{"formula": "huntite-type gadolinium iron borate", "xc": "HSE06", "formation energy [eV/atom]": -2.4}
{"formula": "alpha-titanium(III) oxide", "xc": "revPBE+D3", "longitudinal speed of sound [km/s]": 8.56, "transverse speed of sound [km/s]": 4.35, "Debye temperature [K]": 667, "experiment": "longitudinal speed of sound 8.523 km/s (α-Al2O3 type, 300 K, Hill average of single-crystal constants, ultrasonic pulse), transverse speed of sound 4.529 km/s (α-Al2O3 type, 300 K, Hill average of single-crystal constants, ultrasonic pulse), Debye temperature 674 K (calorimetric, specific heat)"}
{"formula": "skutterudite cobalt triarsenide", "xc": "r2SCANh", "formation energy [eV/atom]": -0.3}
{"formula": "scandium chloride (ScCl3)", "sg": "R-3", "xc": "optB86b-vdW", "lattice constant a [Å]": 6.335, "lattice constant c [Å]": 17.593, "experiment": "a = 6.384, c = 17.78 Å (BiI3 type)"}
{"formula": "B2 ZrIr", "xc": "rev-vdW-DF2", "spin moment of Ir [μB]": 0.00}
{"formula": "ZrGeTe4", "sg": "Cmc21", "xc": "rVV10", "lattice constant a [Å]": 4.071, "lattice constant b [Å]": 16.324, "lattice constant c [Å]": 11.236, "experiment": "a = 3.986, b = 15.95, c = 11.021 Å (orthorhombic layered, single crystal XRD, on the paper's own axes)"}
{"formula": "sperrylite (platinum diarsenide)", "case": "on the r2SCAN structure", "xc": "DD-r2SCANH", "remark": "without spin–orbit coupling, which may invert its bands", "calculated band gap [eV]": 0.5, "experiment": "band gap 0.5 eV (ceramic, thermal gap, approximate, resistivity vs temperature)"}
{"formula": "Ca3Fe2Si3O12", "sg": "Ia-3d", "xc": "PBE", "isotropic shear modulus [GPa]": 74.5, "isotropic Young's modulus [GPa]": 189, "isotropic Poisson's ratio": 0.266, "elastic constant C11 [GPa]": 241, "elastic constant C12 [GPa]": 81.7, "elastic constant C13 [GPa]": 81.7, "experiment": "shear modulus 90 GPa (andradite garnet), C11 289 GPa (andradite, garnet, single crystal, 298 K, 96 mol% andradite), C12 92 GPa (andradite, garnet, single crystal, 298 K, 96 mol% andradite)"}
{"formula": "indium monotelluride (InTe)", "sg": "Fm-3m", "xc": "SCAN", "volume [Å³/atom]": 30, "experiment": "volume 29.22 Å³/atom (diffraction)"}
{"formula": "Sr2InNbO6", "sg": "P21/c", "xc": "PBE", "lattice constant a [Å]": 5.772, "lattice constant b [Å]": 5.830, "lattice constant c [Å]": 10.023, "cell angle β [degrees]": 125.26, "experiment": "a = 5.733, b = 5.748 Å (X-ray powder diffraction, on the paper's own axes)"}
{"formula": "cesium hydroxide (CsOH)", "sg": "Cmc21", "xc": "PBE", "calculated band gap [eV]": 3.6}
{"formula": "melilite-type strontium magnesium disilicate", "xc": "PBE", "volume [Å³/atom]": 14, "experiment": "volume 13.81 Å³/atom (293 K, diffraction)"}
{"formula": "molybdenum tribromide (MoBr3)", "sg": "Pmmn", "xc": "revPBE+D3", "spin moment of Mo [μB]": 1.58}
{"formula": "alpha-lanthanum", "xc": "LDA", "spin moment of La [μB]": 0.00}
{"formula": "tetragonal BiOBr", "sg": "P4/nmm", "xc": "PET-OMat, harmonic, on a structure that the potential relaxed and DFT didn't", "remark": "without LO-TO splitting", "highest zone-center phonon frequency [cm-1]": 472}
{"formula": "BaTm2CuO5", "sg": "Pnma", "xc": "PBE", "static dielectric constant": 22, "experiment": "static permittivity 12.8 (ceramic, microwave frequency)"}
{"formula": "Mn3Al2Si3O12", "sg": "Ia-3d", "xc": "B3LYP", "isotropic shear modulus [GPa]": 89.4, "isotropic Young's modulus [GPa]": 228, "isotropic Poisson's ratio": 0.274, "elastic constant C11 [GPa]": 289, "elastic constant C12 [GPa]": 108, "elastic constant C13 [GPa]": 108, "experiment": "shear modulus 96.3 GPa (Brillouin scattering), Poisson's ratio 0.274 (garnet, 298 K, Hill average from single-crystal constants, resonance), C11 309.5 GPa (spessartite, garnet, single crystal, 298 K, 95 mol% spessartite), C12 113.5 GPa (spessartite, garnet, single crystal, 298 K, 95 mol% spessartite)"}
{"formula": "rocksalt scandium nitride", "sg": "Fm-3m", "xc": "HSE06+D3", "lattice constant a [Å]": 4.442, "experiment": "a = 4.5 Å (diffraction)"}
{"formula": "orthorhombic lead bromide", "xc": "MS2", "formation energy [eV/atom]": -0.9, "experiment": "formation enthalpy -66.3 kcal/mol, or -0.958 eV/atom (298 K)"}
{"formula": "beta-germanium disulfide", "sg": "P21/c", "case": "on the r2SCAN+rVV10 structure", "xc": "LC-ωPBE", "calculated least direct gap [eV]": 8.60}
{"formula": "HoMnO3", "sg": "P63cm", "xc": "r2SCAN0", "lattice constant a [Å]": 6.070, "lattice constant c [Å]": 11.338, "experiment": "a = 6.14, c = 11.415 Å (polycrystal, X-ray diffraction)"}
{"formula": "V2CAs", "sg": "P63/mmc", "xc": "PBE0", "net magnetic moment [μB/atom]": 0.0}
{"formula": "cubic RbBH4", "sg": "F-43m", "xc": "PBE0", "formation energy [eV/atom]": -0.4, "experiment": "RbBH4 (Fm-3m): formation enthalpy -246 kJ/mol (298 K)"}
{"formula": "CrAs", "sg": "Pnma", "xc": "rev-vdW-DF2", "formation energy [eV/atom]": -0.2}
{"formula": "C14 ScMn2", "sg": "P63/mmc", "xc": "PBE0", "volume [Å³/atom]": 19}
{"formula": "Ba6BiB3S12", "sg": "P21/c", "xc": "PBE0", "calculated band gap [eV]": 4.2}
{"formula": "Fe2P", "sg": "P-62m", "xc": "BLYP", "formation energy [eV/atom]": -0.3, "experiment": "formation enthalpy -38.5 kcal/mol (298 K)"}
{"formula": "huanzalaite (magnesium tungstate)", "case": "on the r2SCAN structure", "xc": "CAM-B3LYP", "calculated band gap [eV]": 8.0, "experiment": "band gap 4.95 eV (77 K, excitation threshold of thermally stimulated luminescence)"}
{"formula": "NaSc(SeO3)2", "sg": "Pnma", "xc": "HSEsol", "volume [Å³/atom]": 14, "experiment": "volume 14.24 Å³/atom (298 K, diffraction)"}
{"formula": "B2 HfCo", "xc": "HSEsol", "spin moment of Hf [μB]": 0.29, "spin moment of Co [μB]": 1.68}
{"formula": "CuInTe2", "sg": "I-42d", "xc": "PBE", "lattice constant a [Å]": 6.295, "lattice constant c [Å]": 12.643, "experiment": "a = 6.179, c = 12.36 Å (tetragonal)"}
{"formula": "tremolite Ca2Mg5Si8O22(OH)2", "xc": "BLYP", "electronic permittivity": 2.68}